Simulation summary

trigonal Pt3S2Se4 (P3m1) by r2SCAN+rVV10 (remark: without LO-TO splitting) -> highest optical phonon frequency at Γ 319 cm-1
cubic spinel zinc germanate by r2SCAN (remark: without LO-TO splitting) -> highest optical phonon frequency at Γ 753 cm-1 [measured: Zn2GeO4 (R-3): highest zone-centre phonon 802 cm⁻¹ (micro-Raman)]
tetragonal lithium copper bismuth sulfide LiCu2BiS4 (I-42m) by HSE06 (remark: without LO-TO splitting) -> highest optical phonon frequency at Γ 379 cm-1
orthorhombic Pd-Al-In compound Pd9AlIn2 (Immm), biaxial ε∥ = +0.8%, (001) plane by PET-MAD-S 1.6 (machine-learned potential) (remark: without LO-TO splitting) -> highest optical phonon frequency at Γ 231 cm-1
orthorhombic titanium niobium nitride TiNbN2 (Pmm2) by PET-MAD-S 1.6 (machine-learned potential) (remark: without LO-TO splitting) -> highest optical phonon frequency at Γ 622 cm-1
ZnIn2SnO6 (R3), +1.2% uniaxial strain along [0001] by r2SCAN (remark: without LO-TO splitting) -> highest optical phonon frequency at Γ 631 cm-1
rhombohedral lanthanum dibromide (R3m), biaxial ε∥ = +1.2%, (0001) plane by r2SCAN+D3(BJ) (remark: without LO-TO splitting) -> highest optical phonon frequency at Γ 178 cm-1
orthorhombic Ta-Ru-Ag-Cu compound TaRuAgCu (Pmmm) by MACE-MPA-0 (machine-learned potential) (remark: without LO-TO splitting) -> highest optical phonon frequency at Γ 199 cm-1
orthorhombic W-Ni compound WNi2 (Immm), constrained to the WPt2 lattice by HSE06 (remark: without LO-TO splitting) -> highest optical phonon frequency at Γ 164 cm-1
Ca2TlIO6 (R3) by SevenNet-0 (machine-learned potential) (remark: without LO-TO splitting) -> highest optical phonon frequency at Γ 624 cm-1
orthorhombic Cs4Au2PBi (Amm2) by PBEsol (remark: without LO-TO splitting) -> highest optical phonon frequency at Γ 308 cm-1
Cr3Si (Pm-3n), -3.6% biaxial strain in the (001) plane by r2SCAN (remark: without LO-TO splitting) -> highest optical phonon frequency at Γ 496 cm-1
cubic Nb-Mn compound NbMn (Pm-3m) by HSE06 (remark: without LO-TO splitting) -> highest optical phonon frequency at Γ 252 cm-1
BaHfBi2 (R-3m), +2% biaxial strain in the (0001) plane by PET-OMat-S (machine-learned potential) (remark: without LO-TO splitting) -> highest optical phonon frequency at Γ 117 cm-1
orthorhombic Sc3SeP2 (Immm) by r2SCAN (remark: without LO-TO splitting) -> highest optical phonon frequency at Γ 333 cm-1
Au3AgNi2 (P4/mmm) by r2SCAN (remark: without LO-TO splitting) -> highest optical phonon frequency at Γ 214 cm-1
LaLiSTe (R-3m), +1.5% biaxial strain in the (10-10) plane, other dimensions held by PBEsol (remark: without LO-TO splitting) -> highest optical phonon frequency at Γ 294 cm-1
Al4NP3 (R3m) by GFN1-xTB (tight binding) (remark: without LO-TO splitting) -> highest optical phonon frequency at Γ 513 cm-1
orthorhombic V-Ni compound V5Ni (Cmmm), at 4.5 gigapascals by r2SCAN (remark: without LO-TO splitting) -> highest optical phonon frequency at Γ 317 cm-1
monoclinic vanadium platinum germanide VPtGe (P21/m), +4.5% biaxial strain parallel to (100), zero out-of-plane strain by PET-OMat-S (machine-learned potential) (remark: without LO-TO splitting) -> highest optical phonon frequency at Γ 242 cm-1
orthorhombic scandium indium nitride Sc2InN3 (Immm) by PBEsol (remark: without LO-TO splitting) -> highest optical phonon frequency at Γ 547 cm-1
cubic Sc-Zn-Al compound ScZn4Al (F-43m) by PBEsol (remark: without LO-TO splitting) -> highest optical phonon frequency at Γ 285 cm-1
trigonal barium zincate (P3121), uniaxial strain ∥ [1-100]: -3% by r2SCAN (remark: without LO-TO splitting) -> highest optical phonon frequency at Γ 645 cm-1
tetragonal zinc hafnium nitride ZnHfN2 (I41/amd) by PET-OMAD-S (machine-learned potential) (remark: without LO-TO splitting) -> highest optical phonon frequency at Γ 557 cm-1
cubic Rh-Ga compound Rh7Ga (Fm-3m), uniaxial strain ∥ [001]: +1.6% by r2SCAN (remark: without LO-TO splitting) -> highest optical phonon frequency at Γ 261 cm-1
In3GaBi4 (I-42m) by r2SCAN (remark: without LO-TO splitting) -> highest optical phonon frequency at Γ 174 cm-1
VZrCN (I41md) by PBEsol (remark: without LO-TO splitting) -> highest optical phonon frequency at Γ 694 cm-1
trigonal scandium indium gallium nitride ScIn3Ga2N6 (P3m1) by PBEsol (remark: without LO-TO splitting) -> highest optical phonon frequency at Γ 677 cm-1
VGa (Cmcm), -0.75% biaxial strain in the (001) plane by PBEsol (remark: without LO-TO splitting) -> highest optical phonon frequency at Γ 321 cm-1
monoclinic Sr2Ca2Mg2AsP3 (Cm), strained +2.25% in shear between [001] and [010] by HSE06 (remark: without LO-TO splitting) -> highest optical phonon frequency at Γ 344 cm-1
orthorhombic Ge3N2O3 (Cmcm), constrained to the Ti3N2O3 lattice by PBEsol (remark: without LO-TO splitting) -> highest optical phonon frequency at Γ 758 cm-1
monoclinic aluminum vanadate (P2/c) by r2SCAN (remark: without LO-TO splitting) -> highest optical phonon frequency at Γ 857 cm-1